Simulation summary

We ran r²SCAN on Li4EuYbO4 in P-3m1, No. 164 and found that its ρ_calc is 6.30 g/cm3, its decomposition energy ΔE_d (compound minus competing phases) is 72 meV atom⁻¹, its cohesive energy is 4.55 eV per atom and its density of states at the Fermi energy is 0.36 per eV per atom.
When CsOH·2H2O in I4mm, No. 107 is calculated with r²SCAN, the magnetic moment per atom is 0.00 μB per atom.
We ran PBE on Ac2O2(CN2) in Cmce, No. 64 and found that its magnetic moment per atom is 0.00 μB per atom.
When LiF in Pm-3n, No. 223 (non-spin-polarized) is calculated with PBE, the ρ_calc is 1.69 g/cm3 and the cohesive energy is 4.31 eV per atom. Experimentally, LiF (Fm-3m) has a cohesive energy of 850 kJ/mol. Experimentally, LiF (cubic, Fm-3m) has a density of 2.64 g/cm³ (298 K).
When Tl2MnPdF6 in P4/mmm is calculated with HSE06, the calculated min. direct gap is 3.06 eV and the ρ_calc is 7.12 g/cm3.
We ran r²SCAN on Cu3ScSe3 in R-3, No. 148 and found that its magnetic moment per atom is 0.00 μB per atom.
When Mg2VB6 in R-3m is calculated with r²SCAN, the enthalpy of formation is -0.33 eV per atom.
When ZnBe5N4 in P3m1, No. 156 (compare: mixture) is calculated with RPBE, the bandgap computed using the RPBE functional is 2.54 eV.
We ran r²SCAN on AgO in P21/c and found that its ρ_calc is 7.60 g/cm3 and its cohesive energy is 3.01 eV per atom. In the lab, it shows a density of 7.483 g/cm³ (298 K).
We ran r²SCAN on BaCr2H6 in Cmmm, No. 65 and found that its ρ_calc is 3.88 g/cm3 and its cohesive energy is 2.84 eV per atom.
We ran r2SCAN+rVV10 on Pb2MnNbO6 in P1, No. 1 and found that its ρ_calc is 8.61 g/cm3 and its cohesive energy is 5.46 eV per atom.
When Gd2Co3Ru3B4 in P6/mmm, No. 191 is calculated with r²SCAN, the magnetic moment per atom is 1.13 μB per atom.
When Na2MgGeS4 in Pc is calculated with r²SCAN, the cell volume per atom is 24.4 Å³/atom.
When PbTe in Pm-3m, No. 221 is calculated with r2SCAN+rVV10, the cell volume per atom is 31.1 Å³/atom. When PbTe (Fm-3m) is measured, the volume is 33.61 Å³/atom (298 K, diffraction).
When Ba2Pd4GaSn in Pmm2, No. 25 is calculated with PBEsol, Reuss's bound at 300 K, the B_R (300 K, PBEsol) is 51.4 GPa.
We ran r2SCAN+U on Sr2AlWO6 in I4/mmm, No. 139 and found that its site magnetic moment (max.) is 0.41 Bohr magnetons, its volume magnetization μ_0M is 0.00 T and its energy gain of the FM state over the most stable alternative spin configuration is -25 meV per magnetic atom.